DFT results

In experiments on CuSO4 (Pnma), the volume is 11.36 Å³/atom (diffraction). PBE predicts that CuSO4 in F-43m has a volume per atom of 20.6 Å³ per atom.

WC gives ordered Mg0.2Zn0.8O in I-4m2 ((110)-plane biaxial strain: +1%) a reciprocal of the direction-averaged inverse hole effective mass of 0.595 mₑ.

LDA predicts that PtSnS4 in C2/m ((100) biaxial strain, ε_∥ = +2%, ε_⊥ = 0) (remark: doubtful: the gap is so narrow that the bands may be inverted) has a reciprocal of the direction-averaged inverse hole effective mass of 0.456 mₑ.

LDA (VWN) predicts that 1T-HfS2 has an electron band mass of 0.55 mₑ.